- ordered NaIn₀.₅Al₀.₅Sn₂ (space group Cc), (1 1 1) face: r²SCAN+rVV10 (remark: may be polar) γ_surf 0.67 J/m2
- CaF₂ (space group Pnma): DFT (r2SCAN) volume per atom 12.3 Å³/atom [expt.: CaF2 (Fm-3m): volume = 13.58 Å³/atom (diffraction)]
- BaIn₂P₂ (space group P6₃/mmc), carriers: electrons: HSE06 with spin-orbit coupling where it matters, over all directions electron effective mass m* 0.18 m0
- Ta₂V₃Ge (space group R-3m): DFT (r2SCAN) net spin moment 0.00 μ_B/atom